DFT results

Mg2CoRhGa3 (Cm), 1 + 1 superlattice by PET-OMat-S (machine-learned potential) => mean atomic volume 16.4 Å^3/atom
tetragonal BaSrOTe (P4/nmm, #129), 1/1 superlattice by MACE-MPA-0+D3(BJ) (machine-learned potential) => formation energy from the elements -2.32 eV per atom
orthorhombic BaLiCuO2 (Imma, #74), 1/1 superlattice by HSE => D_calc 4.898 g/cm^3, ⟨dNN⟩ 1.984 angstrom, cell length a 5.532 angstrom, b-axis length 5.814 angstrom, c-axis length 10.11 angstrom, average distance from Cu to its 2 nearest neighbors 1.831 angstrom
orthorhombic LaSc3P4 (Cmmm, #65) by HSE => theoretical VBM–CBM gap 0.00 eV
orthorhombic HfScNb2 (Cmm2, #35) by HSE => density of electronic states g(E) within roughly 0.4 eV on either side of the Fermi level 1.072 states/eV per atom, highest Γ-point phonon frequency of the simulation cell 226.4 1/cm
hexagonal Hf2Ru2SiGe (P-6m2, #187), 2/2 superlattice by HSE => density of electronic states g(E) within roughly 0.4 eV on either side of the Fermi level 0.449 states/eV per atom
tetragonal BeHgSiGeAs4 (I-4, #82), 3/3 superlattice by GGA-PBEsol (remark: doubtful) => electron effective mass m* 0.26 m_e
tetragonal Zr2FeZn (P4/mmm, #123) by AM05 => theoretical VBM–CBM gap 0.00 eV
tetragonal VCoSi2 (P4/nmm, #129) by PET-OMat-S (machine-learned potential) => formation energy from the elements -0.45 eV per atom
monoclinic Sr2Y2CuAgSeSTe4 (Cm, #8), 2/2 superlattice by MACE-MPA-0 (machine-learned potential) => bulk modulus B 39 GPa
rhombohedral Ir3Rh3Sn2 (R-3m, #166), 1/1 superlattice by LAK (remark: doubtful: it includes the strain energy of another functional's geometry) => formation energy from the elements -0.07 eV per atom
trigonal silver thiogallate (AgGaS2) (P3m1, #156) by r²SCAN => mean atomic volume 18.9 Å^3/atom [measured: AgGaS2 (I-42d): volume 21.30 Å³/atom (diffraction)]
scheelite-type calcium molybdate by GGA-PBEsol => mean atomic volume 12.7 Å^3/atom [measured: volume 12.99 Å³/atom (298 K, diffraction)]
InGaAl2N3P (R3m), 1 + 1 superlattice by GGA-PBEsol => density of electronic states g(E) within roughly 0.4 eV on either side of the Fermi level 0.138 states/eV per atom
BaCo3Pb2 (P6/mmm) by LDA (VWN) => density of electronic states g(E) within roughly 0.4 eV on either side of the Fermi level 1.412 states/eV per atom
TiSiO4 (I41/amd) by TASK => theoretical VBM–CBM gap 3.51 eV
orthorhombic Sr2Ca2NiCo3 (Pmm2, #25), 1/1 superlattice by r²SCAN => density of electronic states g(E) within roughly 0.4 eV on either side of the Fermi level 0.700 states/eV per atom, spin polarization near the Fermi level -40.99 %, maximum local spin moment 1.574 μ_B
In2AlPBi2 (I-4m2) by PET-OMAD-S (machine-learned potential) => formation energy from the elements 0.03 eV per atom
monoclinic VCoSiGe (P21/m, #11), 2/2 superlattice by GAM => formation energy from the elements -0.50 eV per atom
TiNbAl2 (P4/mmm), 2 + 2 superlattice by BEEF-vdW (remark: doubtful) => polycrystalline shear modulus in the Voigt-Reuss-Hill approximation 67.46 GPa, ν_VRH 0.279, longitudinal wave velocity of the polycrystalline aggregate 6.700 km s⁻¹, vt (polycrystal) 3.710 km s⁻¹, Debye characteristic temperature from elastic data 483.4 K
orthorhombic Mo2NiPt (Pmm2, #25), 1/1 superlattice by r²SCAN => density of electronic states g(E) within roughly 0.4 eV on either side of the Fermi level 0.717 states/eV per atom
tetragonal CaYSeS (P4/mmm, #123), 3/3 superlattice by GGA-PBEsol => density of electronic states g(E) within roughly 0.4 eV on either side of the Fermi level 0.300 states/eV per atom
rhombohedral MgCdGe2P4 (R3m, #160), 1/1 superlattice by r²SCAN => D_calc 3.695 g/cm^3, ⟨dNN⟩ 2.350 angstrom, cell length a 3.994 angstrom, c-axis length 39.60 angstrom, average distance from Mg to its 4 nearest neighbors 2.479 angstrom, average distance from Cd to its 4 nearest neighbors 2.500 angstrom
monoclinic WBC (P2/m, #10), 1/1 superlattice by RPA@r2SCAN => formation energy from the elements 0.08 eV per atom
Ta4VW (Pmmm), 1 + 1 superlattice by r2SCAN+D3(BJ)-ATM => mean atomic volume 16.8 Å^3/atom
tetragonal GdLuTi4Ir4 (P4/nmm, #129), 2/2 superlattice by r²SCAN => density of electronic states g(E) within roughly 0.4 eV on either side of the Fermi level 0.787 states/eV per atom, spin polarization near the Fermi level 2.11 %, maximum local spin moment 7.322 μ_B
orthorhombic YZn2AlGa (Pma2, #28), 2/2 superlattice by r²SCAN => D_calc 5.816 g/cm^3, ⟨dNN⟩ 2.596 angstrom, cell length a 5.784 angstrom, b-axis length 10.81 angstrom, c-axis length 5.776 angstrom, average distance from Ga to its 4 nearest neighbors 2.519 angstrom
tetragonal LiIn2AsS2 (I-4m2, #119) by LDA => mean atomic volume 23.6 Å^3/atom
tetragonal Pd2AgGa (P4/mmm, #123) by RPA@r2SCAN => formation energy from the elements -0.49 eV per atom
LiNbO3-type zinc metastannate by RPA@r2SCAN => formation energy from the elements -1.83 eV per atom
delafossite copper scandium oxide (R-3m, #166) by RPA@r2SCAN => formation energy from the elements -2.64 eV per atom
wurtzite-derived Zn2PN3 by N12 => electron effective mass m* 0.35 m_e